First-principles data

compound, space group, system, functional, remark, result, measured
O3-NaCrO2, R-3m, "-3% uniaxial strain along [1-100], other dimensions held", DFT-LDA, not the ground state, "largest spin moment on one atom 2.981 μB; energy relative to the unstrained cell 9.470 meV/atom; uniaxial stress, positive in tension -10.71 GPa", -
Gd₃Pt₂Ga₅Ge₄, Immm, -, PBE+U, -, largest spin moment on one atom 6.930 μB, -
Ag₂ZnMnF₇, Imma, -, PBE+U, -, largest spin moment on one atom 3.850 μB, -
GeCrTe3, -, "sheet, +2.4% biaxial strain in its plane", HSE06 hybrid DFT, -, largest spin moment on one atom 3.483 μB, -
Gd2CF2, P-3m1, -, GGA-PBEsol, -, largest spin moment on one atom 6.788 μB, -
FePS₃, C2/m, biaxially strained by -1.2% in the (001) plane, HSE06 hybrid DFT, not the ground state, largest spin moment on one atom 3.498 μB, "unstrained FePS3 (monoclinic layered, C2/m): ordered moment = 4.52 μB (single crystal, for Fe, 2 K, single-crystal neutron diffraction)"
Ca₃YFeO₆, R-3c, -, PBE+U, -, largest spin moment on one atom 4.220 μB, -
CoNiF4, Cmmm, +2.4% biaxial strain in the (001) plane, GGA-PBEsol, -, largest spin moment on one atom 2.610 μB, -
TiMnO3, R3c, -, SCAN, not the ground state, largest spin moment on one atom 4.453 μB, "ordered moment = 3.9 μB (for Mn, 2 K, neutron diffraction)"
Hf₃Nb₂Cr₃N₈, Pm, biaxially strained by +3% in the (100) plane, HSEsol, -, largest spin moment on one atom 2.334 μB, -
rhodochrosite (MnCO₃), R-3c, biaxially strained by +2% in the (10-10) plane, r2SCAN meta-GGA, -, "largest spin moment on one atom 4.573 μB; energy relative to the unstrained cell 3.814 meV/atom; mean in-plane stress, positive in tension 3.235 GPa", "unstrained MnCO3 (calcite, R-3c): ordered moment = 5 μB (for Mn)"
NiPtF₆, R-3, biaxially strained by +1.5% in the (0001) plane, DFT-LDA, -, "largest spin moment on one atom 1.537 μB; energy relative to the unstrained cell 0.685 meV/atom; mean in-plane stress, positive in tension 0.872 GPa", -
NiCO3, R-3c, "+1% biaxial strain in the (0001) plane, other dimensions held", r2SCAN meta-GGA, -, "largest spin moment on one atom 1.688 μB; energy relative to the unstrained cell 1.967 meV/atom; mean in-plane stress, positive in tension 4.018 GPa", "NiCO3 (R-3c): ordered moment = 1.9 μB (for Ni, at 4.5 K, by neutron diffraction, on a powder)"
CaMnGe₂O₇, Ama2, -, r2SCAN meta-GGA, -, largest spin moment on one atom 2.560 μB, -
Hf₉Mo₄Ni, P6₃/mmc, -, GGA-PBE, -, largest spin moment on one atom 0.000 μB, -
GdCoPd₁₂, Fm-3c, -, PBE+U, -, largest spin moment on one atom 6.920 μB, -